{"formula": "strontium cerate", "sg": "P3m1", "xc": "r2SCAN", "volume per atom [Å^3/atom]": 15.3}
{"formula": "TiSi3O8", "sg": "P-4m2", "xc": "PBEsol", "volume per atom [Å^3/atom]": 18.8}
{"formula": "intermetallic TaAl5", "sg": "R-3c", "xc": "EAM (force field)", "remark": "doubtful: it relaxed to a cell whose proportions differ from the given one's by over 8%", "volume per atom [Å^3/atom]": 16.8}
{"formula": "hafnium titanium oxide Hf3TiO8", "sg": "P2/m", "case": "under biaxial strain of -0.5% in the (100) plane", "xc": "MACE-MPA-0 (machine-learned potential)", "volume per atom [Å^3/atom]": 12.2}
{"formula": "tin nitride SnN", "sg": "Fm-3m", "xc": "MACE-MPA-0 (machine-learned potential)", "volume per atom [Å^3/atom]": 14.8}
{"formula": "hafnium titanium nitride HfTi5N6", "sg": "C2/m", "case": "uniaxial [100] strain of +0.8%", "xc": "GFN1-xTB (tight binding)", "volume per atom [Å^3/atom]": 9.3}
{"formula": "LuTaO4", "sg": "Cmmm", "xc": "SevenNet-l3i5 (machine-learned potential)", "volume per atom [Å^3/atom]": 13.0, "expt.": "LuTaO4 (P2/c): volume 11.92 Å³/atom (diffraction)"}
{"formula": "Pd3Rh3SbBi5", "sg": "Cm", "xc": "PBE", "volume per atom [Å^3/atom]": 22.1}
{"formula": "indium(III) sulfide", "sg": "P6_1", "xc": "PBEsol", "volume per atom [Å^3/atom]": 25.7, "expt.": "In2S3 (R-3c): volume 21.83 Å³/atom (diffraction)"}
{"formula": "intermetallic LiZrNbAg", "sg": "Pmm2", "xc": "PBEsol+D3(BJ)-ATM", "volume per atom [Å^3/atom]": 16.8}
{"formula": "scandium indium aluminum nitride Sc2In2Al3N7", "sg": "Cm", "xc": "PET-OMAD-S (machine-learned potential)", "volume per atom [Å^3/atom]": 10.4}
{"formula": "magnesium zinc oxide Mg5Zn2O7", "sg": "Immm", "xc": "SevenNet-l3i5 (machine-learned potential)", "volume per atom [Å^3/atom]": 9.8}
{"formula": "Pb4SSeTe2", "sg": "C2", "xc": "GFN1-xTB (tight binding)", "volume per atom [Å^3/atom]": 27.8}
{"formula": "chalcopyrite lithium indium telluride", "case": "under biaxial strain of +1.5% in the (001) plane", "xc": "SevenNet-l3i5 (machine-learned potential)", "volume per atom [Å^3/atom]": 34.5}
{"formula": "rhombohedral CsGeBr3", "sg": "R3m", "case": "-2% biaxial strain in the (0001) plane", "xc": "PET-OMAD-S (machine-learned potential)", "volume per atom [Å^3/atom]": 32.8}
{"formula": "zinc blende gallium bismuthide", "case": "under biaxial strain of -2% in the (110) plane", "xc": "PBE", "volume per atom [Å^3/atom]": 32.8}
{"formula": "hafnium tungsten nitride HfWN2", "sg": "P-6m2", "case": "at a pressure of 8 GPa", "xc": "r2SCAN", "volume per atom [Å^3/atom]": 10.6}
{"formula": "cerium hexaboride", "sg": "Pm-3m", "xc": "PBEsol+D3(BJ)", "volume per atom [Å^3/atom]": 9.6, "expt.": "volume 10.14 Å³/atom (298 K, diffraction)"}
{"formula": "intermetallic MgYAuSn", "sg": "F-43m", "xc": "PBE", "volume per atom [Å^3/atom]": 22.9}
{"formula": "Ca3CdF8", "sg": "Cmmm", "case": "-3% uniaxial strain along [001]", "xc": "PBE", "volume per atom [Å^3/atom]": 13.8}
{"formula": "Ge2SeS", "sg": "Pmc21", "case": "-1.2% biaxial strain in the (001) plane", "xc": "rev-vdW-DF2", "volume per atom [Å^3/atom]": 21.9}
{"formula": "Ni4SiGe3", "sg": "Cm", "xc": "PET-OMat-S (machine-learned potential)", "volume per atom [Å^3/atom]": 13.3}
{"formula": "ThRu2Ge2", "sg": "I4/mmm", "xc": "LDA", "volume per atom [Å^3/atom]": 17.6}
{"formula": "hafnium tantalum molybdenum carbide HfTaMoC3", "sg": "C2/c", "case": "uniaxial [010] strain of -1%", "xc": "PBE", "volume per atom [Å^3/atom]": 11.3}
{"formula": "Rh2O3(II)-type gallium(III) oxide", "xc": "PET-MAD-S 1.6+D3(BJ) (machine-learned potential)", "volume per atom [Å^3/atom]": 9.3, "expt.": "Ga2O3 (C2/m): volume 10.44 Å³/atom (273 K, diffraction)"}
{"formula": "PbMg5SeTe5", "sg": "P3m1", "xc": "MACE-MPA-0 (machine-learned potential)", "volume per atom [Å^3/atom]": 35.3}
{"formula": "tantalum niobium phosphide TaNbP2", "sg": "Imm2", "xc": "PET-MAD-S 1.6+D3(BJ) (machine-learned potential)", "volume per atom [Å^3/atom]": 15.6}
{"formula": "intermetallic TiAu2", "sg": "I4/mmm", "xc": "PBE", "volume per atom [Å^3/atom]": 17.3, "expt.": "volume 16.74 Å³/atom (diffraction)"}
{"formula": "titanium molybdenum rhenium sulfide TiMo2ReS8", "sg": "Imm2", "case": "uniaxial [100] strain of -0.5%", "xc": "vdW-DF-C09", "volume per atom [Å^3/atom]": 17.3}
{"formula": "Al3FeCo2Ni2", "sg": "I4mm", "xc": "PBEsol", "volume per atom [Å^3/atom]": 11.4}
{"formula": "intermetallic Fe2Co3Pt3", "sg": "P-4m2", "case": "under biaxial strain of +0.8% in the (001) plane", "xc": "AM05", "volume per atom [Å^3/atom]": 12.6}
{"formula": "Pb4AsTe2Br", "sg": "P1", "case": "atomic ordering with Cm symmetry", "xc": "PBE", "volume per atom [Å^3/atom]": 33.8}